Computed values

KH2PO4 (space group Fdd2) by r2SCAN → atomic volume 12.1 Å³ per atom; vs experimental value: volume = 11.85 Å³/atom (diffraction)
Si: the Si(001) surface with 2 Br and 2 Si added, structure 8ee491 by PBEsol → energy difference ΔE with respect to the starting configuration -1.91 eV